DFT results

As measured, unstrained VCoSi (Pnma) has a volume of 12.23 Å³/atom (293 K, diffraction). DFT (LDA) gives VCoSi (F-43m) (+3% biaxial strain in the (001) plane) a volume of 13.1 Å3/atom.